We ran SCAN on Cs$_{2}$InBr$_{5}$ (P4/mmm, #123) and found that its computed energy gap is 2.39 eV. We ran DFT-HSE06 on FrNa$_{2}$P (Pmmn, #59) and found that its computed energy gap is 0.61 eV. When Mg$_{3}$La (P6$_{3}$/mmc, #194) is calculated with DFT-HSE06, the computed energy gap is 0.00 eV. As measured, Mg3La (Fm-3m) has a band gap of 0 eV (a metal, no gap). We ran DFT-HSE06 on K$_{2}$NiCl$_{5}$ (I4mm, #107) and found that its computed energy gap is 1.68 eV. When the (001) facet of NbSn$_{2}$ (I4/mmm, #139) (9.3 Å thick layer) is calculated with DFT-HSE06, the computed energy gap is 0.00 eV. As measured, bulk NbSn2 (Fddd) has a band gap of 0 eV (a metal, no gap). When the (100) surface plane of orthorhombic Zn3SSeTe (Imm2) (8.1 Å thick) is calculated with DFT (LDA), the computed energy gap is 1.47 eV. We ran DFT-HSE06 on Fe$_{2}$P$_{2}$O$_{7}$ (iron(II) diphosphate) (C2/m, #12) and found that its computed energy gap is 0.91 eV. When the (11-20) surface of NiTeS2 (R-3m) (5.1 Å film) is calculated with PBEsol+DMFT, the computed energy gap is 0.00 eV.